compound	symmetry	system	theory	remark	theoretical minimum direct band gap [eV]	measured
InP	-	ε_[111] = -1.2%, uniaxial	GW (G0W0 from PBE)	-	1.139	unstrained InP (zincblende, F-43m): band gap = 1.34 eV (300 K, direct)
GaN	-	under uniaxial strain of -3% in the [0001] direction, other dimensions fixed	HSE06@PBE	-	3.400	unstrained GaN (2H, P63mc): band gap = 3.44 eV (direct)
CdTe	-	-	mBJ	-	1.798	band gap = 1.5 eV (bulk)
zincblende SiGe	-	-1% equibiaxial strain in (001)	PBE0	-	3.524	-
AlIn2As3	I-4m2, no. 119	-	GW (G0W0 from PBE)	-	0.986	-
GeS	R3m, no. 160	-	GW (G0W0 from PBE)	doubtful: the step to a band edge, which was taken from another method's bands, may not hold here	0.227	GeS (Pnma): smallest direct gap = 1.6 eV (single crystal, room-temperature absorption)
NaCl-type SrS	-	ε_[111] = -1.2%, uniaxial	GW (G0W0 from PBE)	-	4.364	unstrained SrS (NaCl type, Fm-3m): smallest direct gap = 4.83 eV (single crystal, 2 K, direct gap at X point)
cubic CdS	F-43m, no. 216	pressurized to 1 GPa	PBE	-	1.196	CdS (sphalerite, F-43m) at ambient pressure: band gap = 2.42 eV (298 K)